Computed values

Crystal  Space group  Case  Functional  Volume per atom [Å3/atom]  measured
Ga2SeS  P-6m2  -  DFT (LDA)  22  -
Zr4S2Se5Te  P3m1, trigonal  ε_biax = -1% in the (0001) plane  r2SCAN+D3(BJ)  25  -
SnGeSeTe  Pmmm, orthorhombic  P = 1 GPa  r2SCAN-L  27  -
V4ZrS10  P-3m1, trigonal  ε_biax = -2% in the (0001) plane  r2SCAN+rVV10  18  -
Cs2CoSeSF  Cm, monoclinic  [11-20] axis strained uniaxially by +1%  hybrid DFT (HSE06)  23  -
Pd7GeSi6  P4/mmm, tetragonal  -  DFT-PBEsol  14  -
Lu2O3  Cmcm, orthorhombic  ε_biax = -3% in the (010) plane  PET-MAD-S 1.6+D3(BJ) (machine-learned potential)  12  unstrained Lu2O3 (I213): volume = 13.94 Å³/atom (diffraction)
Mn2IrRh2PtAl2  P-4m2, tetragonal  P-4m2 chemical order, 100% hetero-pairs  SevenNet-l3i5 (machine-learned potential)  14  -